{"formula": "Cr3Si-type Nb3Pt", "case": "P = 2 GPa", "xc": "PET-OMat-S (machine-learned potential)", "volume [Å³ per atom]": 17.4, "observed": "Nb3Pt (Pm-3n) at ambient pressure: volume 17.13 Å³/atom (diffraction)"}
{"formula": "HfTiGe2Si2", "sg": "C2", "xc": "WC", "density of states within about 0.2 eV of the Fermi level [states/eV per atom]": 0.337}
{"formula": "SbFeS3", "sg": "R3c", "xc": "PBEsol", "magnetic moment [μB per atom]": 0.00}
{"formula": "ScN", "sg": "P6_3/mmc", "case": "biaxially strained by +1.5% in the (0001) plane, cell otherwise fixed", "xc": "PBE", "electron effective mass [electron masses]": 0.38}
{"formula": "MgTe", "sg": "Fm-3m", "case": "+0.5% biaxial strain in the (001) plane", "xc": "HSE06@PBE", "theoretical band gap [eV]": 1.05, "observed": "unstrained MgTe (phase not stated): band gap 3.49 eV"}
{"formula": "Ga2NP", "sg": "P-3m1", "xc": "r2SCAN", "density of states within about 0.2 eV of the Fermi level [states/eV per atom]": 0.270}
{"formula": "perovskite-type RbNbO3", "sg": "Amm2", "case": "+1% biaxial strain in the (001) plane", "xc": "PET-MAD-S 1.6 (machine-learned potential)", "energy relative to the unstrained cell [meV/atom]": 2.328, "mean in-plane stress, positive in tension [GPa]": 2.642}
{"formula": "GaAlN2", "sg": "Cm", "case": "(001) biaxial strain, ε = +1%", "xc": "SevenNet-l3i5+D3(BJ) (machine-learned potential)", "energy relative to the unstrained cell [meV/atom]": 2.344, "mean in-plane stress, positive in tension [GPa]": 3.368}
{"formula": "La2GaAlS6", "sg": "P4/mmm", "xc": "MACE-MPA-0 (machine-learned potential)", "lowest optical phonon at the zone centre (negative if imaginary) [cm⁻¹]": -107.2}
{"formula": "cubic perovskite BaFeO3", "xc": "WC+SOC", "theoretical band gap [eV]": 0.00}
{"formula": "In2CuSn", "sg": "C2/m", "case": "P = 0.5 GPa", "xc": "PET-OMat-S (machine-learned potential)", "volume [Å³ per atom]": 22.8}
{"formula": "Cs2RbInF6", "sg": "Fm-3m", "xc": "PBE0", "theoretical band gap [eV]": 8.33}
{"formula": "Ca2SnO4", "sg": "Pbam", "case": "uniaxial [001] strain of -1.5%, laterally clamped", "xc": "PBE+D3", "energy relative to the unstrained cell [meV/atom]": 2.364, "uniaxial stress, positive in tension [GPa]": -3.796}
{"formula": "In2PCl", "sg": "R-3m", "xc": "PET-OMat-S (machine-learned potential)", "formation energy [eV per atom]": -0.38}
{"formula": "Fe5Co2", "sg": "Fmmm", "case": "(001) biaxial strain, ε = +2.4%", "xc": "PBE", "magnetic moment [μB per atom]": 2.31}
{"formula": "Mn3SnO", "sg": "P-4m2", "xc": "r2SCAN", "magnetic moment [μB per atom]": 0.00}